First-principles data

* Gd3Te2Se [#164]: PBEsol (remark: not the ground state) lowest optical phonon frequency at Γ (imaginary shown as negative) 75.55 1/cm
* Nb2TaIr [#131]: PBEsol elastic modulus C33 482.0 GPa, elastic modulus C44 87.82 GPa, isotropic Poisson ratio (VRH) 0.297, longitudinal wave speed cL in a polycrystal 5.377 km/s, transverse elastic wave velocity in the polycrystal 2.889 km/s, θD from the mean sound velocity 375.8 K
* ordered Hg0.75Mg0.25S [#215]: MS1 mh* (harmonic average over directions) 0.252 m₀
* LaMnAsO6 [#149]: HSE06 density 5.546 g/cm3, avg. NN distance rNN 1.900 Å, unit-cell edge length a 4.922 Å, c-axis length 5.205 Å, ⟨d⟩ from the As site to its 6 NNs 1.825 Å
* ZrAgInSn [#47]: HSE06 calculated VBM–CBM gap 0.0 eV
* KHI2 [C2/c]: r2SCAN+D3(BJ)-ATM (remark: without LO-TO splitting) highest-frequency Γ mode without LO–TO splitting 886 1/cm
* Ti3Sn [#221], -0.5% uniaxial strain along [111]: vdW-DF-cx electronic DOS in a window of about ±0.2 eV centered on the Fermi energy 1.469 states/eV per atom, strain energy Es 0.397 meV atom⁻¹, uniaxial stress (+ tensile, − compressive) -1.123 GPa
* ZrSe2Br2 [C2/m], -3.6% biaxial strain in the (001) plane: MACE-MPA-0+D3(BJ) (machine-learned potential) (remark: doubtful: it relaxed to a cell whose proportions differ from the given one's by over 8%; without LO-TO splitting) highest-frequency Γ mode without LO–TO splitting 286 1/cm
* ordered Hf0.75Ti0.25Ir [#44], -1.5% biaxial strain in the (100) plane: PBEsol mean atomic volume 16 A^3/atom
* L12 Ni3Al: PBEsol (remark: without LO-TO splitting) highest-frequency Γ mode without LO–TO splitting 343 1/cm
* Y2NBi [#129], +1% biaxial strain in the (110) plane: r2SCAN unit-cell edge length a 4.564 Å, c-axis length 9.153 Å, density 6.982 g/cm3, avg. NN distance rNN 2.505 Å, minimum first-shell coordination distance d_min of Bi 3.207 Å, distance from bismuth to the furthest atom in its first coordination sphere 3.908 Å
* CdIr2Sn2 [#164]: CHGNet 0.3.0 (machine-learned potential) mean atomic volume 20 A^3/atom
* CsNaCd2As2 [#164]: PBEsol (remark: without LO-TO splitting) highest-frequency Γ mode without LO–TO splitting 200 1/cm
* MoSiC2 [#186]: r2SCAN unit-cell edge length a 3.105 Å, c-axis length 11.13 Å, density 5.289 g/cm3, avg. NN distance rNN 1.929 Å
* ordered Ta1.5Nb2.5Au [#38]: PET-OMat-S (machine-learned potential) bulk modulus 171 GPa
* Mg2AuGaSe4 [I-42m], at 8 GPa: AM05 calculated VBM–CBM gap 1.3 eV
* Sr2Y3ScO8 [#31]: r2SCAN+D3(BJ)-ATM (remark: doubtful: it includes the strain energy of another functional's geometry) ΔEf -3.7 eV/atom
* Ga3BP4 [P-4m2], +0.75% biaxial strain in the (001) plane: HSE06 calculated VBM–CBM gap 1.4 eV
* Ti2Mo3WC3 [#156]: HSE06 mean atomic volume 12 A^3/atom
* MoGaO3 [P21/m]: HSE06 (remark: not the ground state) calculated VBM–CBM gap 1.8 eV
* HfNbPd4 [#47], on the lattice of TaNbPd4: optB88-vdW electronic DOS in a window of about ±0.2 eV centered on the Fermi energy 0.619 states/eV per atom
* Ge5SnS5Te [#156], -2.4% biaxial strain in the (0001) plane: r2SCAN+rVV10 (remark: doubtful: it relaxed to a cell whose proportions differ from the given one's by over 8%; without LO-TO splitting) highest-frequency Γ mode without LO–TO splitting 350 1/cm
* OsO2 [#136]: r2SCAN+SOC calculated VBM–CBM gap 0.0 eV
* Cd2Sn2PAs3 [C2]: PBEsol ΔEf -0.1 eV/atom
* ZnNi2Sb [#225]: r2SCAN density 9.281 g/cm3, avg. NN distance rNN 2.606 Å, unit-cell edge length a 6.018 Å, ⟨d⟩ from the Zn site to its 8 NNs 2.606 Å
* CuAgHgGeSe3Te [P1]: r2SCAN+SOC (remark: doubtful: it includes the strain energy of another functional's geometry) alloy formation enthalpy from the Cm parent compounds Ag2HgGeSe3Te and Cu2HgGeSe3Te -0.033 meV atom⁻¹
* GaAlBP3 [#156]: AM05 ΔEf -0.2 eV/atom
* CuAgS4O10 [#2]: rVV10 mean atomic volume 15 A^3/atom
* ordered WSe0.25Te1.75 [#8], +0.8% uniaxial strain along [001]: rVV10 lowest optical phonon frequency at Γ (imaginary shown as negative) 20.48 1/cm
* cubic BAs [#216], at 12 GPa: PBEsol (remark: without LO-TO splitting) highest-frequency Γ mode without LO–TO splitting 743 1/cm; vs expt.: BAs (zinc blende, F-43m) at ambient pressure: highest zone-centre phonon 698 cm⁻¹ (single crystal, 294 K, Raman spectroscopy)
* Ge2SiN4 [#74], -1.5% biaxial strain in the (001) plane: r2SCAN mean atomic volume 9 A^3/atom
* Ga4N3As [P3m1], +3% uniaxial strain along [1-100]: PET-MAD-S 1.6 (machine-learned potential) (remark: without LO-TO splitting) highest-frequency Γ mode without LO–TO splitting 659 1/cm